InSe (R3m), sheet, 1 layer
functional: HSE06@PBE
calculated E_g: 2.38 eV
lab value: InSe (R3m): band gap = 1.48 eV (nanostructure, 5 layers, 300 K, Photoluminescence)

monoclinic NaBiO₂ (C2/c)
functional: DFT-PBE
calculated E_g: 1.18 eV